First-principles data

Cd3Hg5O8 in P1, at 4 GPa by GW (G₀W₀@r2SCAN) => computed direct band gap 1.453 eV
Ga₂MgTe₄ in #40 by r2SCAN => mean atomic volume 32.7 Å^3/atom
Cd₂PbS₃ in #156 by PBEsol => mean atomic volume 27.7 Å^3/atom
AlAgClBr₃ in #1 by PBEsol => enthalpy of formation -1.05 eV/atom
SrPdNiZn5 in Imm2 by PET-OMat-S (machine-learned potential) => compression modulus 52 GPa
Pb₂SeBr₂ in #166, under uniaxial strain of -3.6% in the [1-100] direction, other dimensions fixed by LDA => m_e* 0.25 mₑ
Ac2SiI2 in P-3m1, -1% biaxial strain in the (0001) plane by r2SCANh => computed bandgap energy 0.85 eV
Sn₄AgAuCuCo in #8 by PBEsol => enthalpy of formation -0.10 eV/atom
RhRu7 in Fm-3m, on the lattice of RhCo7 by BEEF-vdW => computed bandgap energy 0.00 eV
Sn₂PbMgTe₄ in #74, Imma ordering, 46% unlike pairs by LDA (remark: doubtful: it includes the strain energy of another functional's geometry) => enthalpy of formation -0.43 eV/atom
Pt₂La₈Se₂TeS₃ in #12 by HISS => computed bandgap energy 0.00 eV
NbLaBa₂O₆ in #12, under uniaxial strain of -3% in the [010] direction by vdW-DF-C09 => computed bandgap energy 3.09 eV
ordered TlBr₀.₈I₀.₂ in #12, biaxially strained by +3% in the (001) plane, cell otherwise fixed by GW (G₀W₀@PBEsol) => computed direct band gap 3.301 eV
Fe2Te3O12 in P21/c by PBEsol (remark: not the ground state) => lowest q = 0 optical phonon frequency ν_opt (minus sign if imaginary) 30.63 cm^-1
Sn₈CoNi in #21 by PET-OMat-S (machine-learned potential) => enthalpy of formation -0.08 eV/atom
Ga4NAs3 in Cm, +1.5% shear strain between [010] and [100] by PBEsol => mean density of states in a window of roughly ±0.2 eV centred on E_F 0.061 states/eV per atom, strain energy 0.548 meV per atom, τ 0.567 GPa
Re₃Ru in #11 by r2SCAN => mean atomic volume 14.5 Å^3/atom
CoRhZr₄ in #97 by N12 => mean atomic volume 18.6 Å^3/atom
LaAsO₄ in #88 by r2SCAN => mean atomic volume 13.3 Å^3/atom
Bi₂ZnHf₆ in #189 by r2SCAN => mean density of states in a window of roughly ±0.2 eV centred on E_F 0.413 states/eV per atom
FeRuBi₂O₆ in #123 by HSE12s => largest on-site spin moment 4.311 μB
Ta₂SrK₂O₇ in #139, under uniaxial strain of -3% in the [110] direction, other dimensions fixed by r2SCAN+SOC => computed bandgap energy 2.63 eV [measured: Ta2SrK2O7 (I4/mmm): optical gap 3.8 eV (roughly, at an unstated temperature, by diffuse reflectance, on a powder)]
Cd2PbSiBi4 in I-42m by PBEsol => mean density of states in a window of roughly ±0.2 eV centred on E_F 0.341 states/eV per atom
KB2AsO6 in R-3, on the lattice of KB2SbO6 by HSE06 => compression modulus 47 GPa
La4Au3Ag in Pmm2 by HSE06 => enthalpy of formation -0.70 eV/atom
ZnCN₂ in #166 by HSE06 => computed bandgap energy 3.40 eV [measured: ZnCN2 (I-42d): band gap 4.32 eV (indirect gap)]
SnVS₃Se in #46, ε_biax = +1% in the (001) plane by HSE06 => computed bandgap energy 0.00 eV
Pt₂Co₇Y₃ in #166 by MACE-MPA-0 (machine-learned potential) => enthalpy of formation -0.31 eV/atom
In₂AuCuPd₆ in #2, ε_biax = -0.8% in the (001) plane by r2SCAN => maximum distance from Cu to its first-shell neighbors 2.992 angstrom, out-of-plane strain ε_⊥ for the (001) orientation 0.716 %
CdHg3STe3 in Amm2 by PBEsol => mean atomic volume 32.1 Å^3/atom
Sn3Cd3SSe5 in P3m1, on the lattice of Pb3Cd3SSe5 by PBEsol => m_e* 0.21 mₑ
Re₂Pt₂Se₅Te₃ in #156 by r2SCAN+rVV10 => mean density of states in a window of roughly ±0.4 eV centred on E_F 0.526 states/eV per atom, DOS spin polarization near E_F 17.90 %